Calculated properties

Compound; Symmetry; Method; Calculated band gap Eg [eV]; experimental value
LiGaO2 (lithium gallate); I-42d; HSE06 hybrid DFT; 5.1; LiGaO2 (Pna21): band gap 5.6 eV (powder, optical band gap)
CuAl2SbTe2; I-4m2; HSE06 hybrid DFT; 1.5; -
orthorhombic calcium metaplumbate; -; r2SCAN meta-GGA; 1.2; -
PbGe2Se2S; Cc; HSE06 hybrid DFT; 1.5; -
Tl3MoO4(HSeO3)·2H2O; P1; HSE06 hybrid DFT; 4.3; -
HgHfCl4; C2/c; HSE06 hybrid DFT; 2.0; -
SrCaSeS3; C2; HSE06+D3; 1.9; -
Sr3SnTe4; Fmm2; HSE06 hybrid DFT; 1.6; -
Sr4Pb4TeBr14; Imm2; HSE06+D3; 3.0; -
TaBO4 (tantalum borate); I41/amd; GW (G0W0@r2SCAN); 5.6; -
Li3In4Ge4; P-43m; r2SCAN meta-GGA; 0.0; -
MgTeO4; P2/c; HSE06 hybrid DFT; 3.6; -
KMgPO4; Pna21; HSE06 hybrid DFT; 6.4; -
LiMgOsH6; P-4m2; r2SCAN meta-GGA; 0.0; -
CaRe2O8 (calcium perrhenate); I-4; r2SCAN meta-GGA; 4.0; -
LiInSi2As4; Pc; r2SCAN+rVV10; 1.3; -